Calculated properties

[DFT-PBE] WMo3S6Se2 (space group Cm): calculated minimum vertical band gap = 1.424 eV
[DFT-HSE06] Al3PAs2 (space group Cmc21): calculated minimum vertical band gap = 2.758 eV
[WC] Na3CuBr4 (space group P-43m): calculated minimum vertical band gap = 1.746 eV
[DFT (LDA)] CdCl2 (space group No. 166): calculated minimum vertical band gap = 3.294 eV [expt.: band gap 6.4 eV (single crystal, near-normal-incidence reflectance)]
[DFT (LDA)] CdTe (space group P3m1): calculated minimum vertical band gap = 1.081 eV [expt.: CdTe (sphalerite, F-43m): band gap 1.5 eV (at Γ)]
[DFT (LDA)] BiO3Sc (space group No. 161): calculated minimum vertical band gap = 3.135 eV
[HSE06@PBE] AsGa4P3 (space group No. 38), ε_[100] = +0.75%, uniaxial: calculated minimum vertical band gap = 2.088 eV
[DFT-r2SCAN] O6Pb2SnTi (space group No. 225): calculated minimum vertical band gap = 2.982 eV
[PW91] rutile F2Mg, +2% equibiaxial strain in (001), other strain components zero: calculated minimum vertical band gap = 6.686 eV [expt.: unstrained F2Mg (P42/mnm): optical gap 11.8 eV (single crystal)]
[PBE0@PBE] AlIn3N4 (space group No. 6), ε_[100] = -1%, uniaxial: calculated minimum vertical band gap = 2.029 eV
[DFT-PBEsol] C6Si5Sn (space group No. 146), (0001)-plane biaxial strain: +0.8%: calculated minimum vertical band gap = 2.608 eV
[DFT-r2SCAN] epsilon-Bi2O3, (100)-plane biaxial strain: +1%: calculated minimum vertical band gap = 2.706 eV [expt.: unstrained Bi2O3 (β, tetragonal, P-421c): band gap 2.58 eV]